ordered Pd<sub>3</sub>Te<sub>1.5</sub>Se<sub>0.5</sub> (#146) / DFT (PBEsol) / D(E) averaged from about 0.2 eV below to about 0.2 eV above E<sub>F</sub> 0.315 states/eV per atom
ordered LaPtSb<sub>0.5</sub>P<sub>0.5</sub> (#156) / DFT (r2SCAN) / D(E) averaged from about 0.2 eV below to about 0.2 eV above E<sub>F</sub> 0.363 states/eV per atom / directionally averaged bare plasma frequency 2.436 eV / intraband plasma frequency ω<sub>p</sub> (E ∥ ab) 2.858 eV / ħω_p,c 1.209 eV / product of resistivity and electron mean free path, averaged over directions 34.76 10⁻¹⁶ Ω m² / product of resistivity and electron mean free path in the ab plane 26.43 10⁻¹⁶ Ω m²
Ti2CuB2 (P4/mbm) / vdW-DF-cx / D(E) averaged from about 0.2 eV below to about 0.2 eV above E<sub>F</sub> 0.549 states/eV per atom
L10 PtCo (#123), +2.4% [110] uniaxial strain / LAK / D(E) averaged from about 0.2 eV below to about 0.2 eV above E<sub>F</sub> 0.767 states/eV per atom / Fermi-surface average of v<sub>F</sub> 4.566 10⁵ m/s / spin polarisation near the Fermi level -64.62 % / largest single-site spin moment (m<sub>max</sub>) 2.293 μB / strain-induced change in total energy -0.872 meV atom⁻¹ / uniaxial stress (tension positive) 0.331 GPa; vs measured: PtCo (P4/mmm): ordered moment 1.7 μB (for Co, on a powder)
PtCuAl6 (P4/mmm) / DFT (PBEsol) / D(E) averaged from about 0.2 eV below to about 0.2 eV above E<sub>F</sub> 0.394 states/eV per atom
Rh<sub>3</sub>V<sub>2</sub> (#71), P = 12 GPa / DFT (PBEsol) / D(E) averaged from about 0.2 eV below to about 0.2 eV above E<sub>F</sub> 1.025 states/eV per atom
In<sub>2</sub>ZnZr (#123) / hybrid DFT (HSE06) / D(E) averaged from about 0.2 eV below to about 0.2 eV above E<sub>F</sub> 0.217 states/eV per atom / Fermi-surface average of v<sub>F</sub> 9.914 10⁵ m/s / Hill-averaged shear modulus G<sub>H</sub> 57.00 GPa / E<sub>VRH</sub> 141.8 GPa / second-order elastic constant C<sub>11</sub> 166.0 GPa / second-order elastic constant C<sub>12</sub> 50.21 GPa
Pt<sub>3</sub>Ti<sub>5</sub> (#65) / hybrid DFT (HSE06) / D(E) averaged from about 0.2 eV below to about 0.2 eV above E<sub>F</sub> 0.636 states/eV per atom / Hill-averaged shear modulus G<sub>H</sub> 46.10 GPa / E<sub>VRH</sub> 127.8 GPa / ν<sub>VRH</sub> 0.387 / polycrystalline longitudinal sound velocity 4.778 km s⁻¹ / speed of sound (shear waves, polycrystal) 2.054 km s⁻¹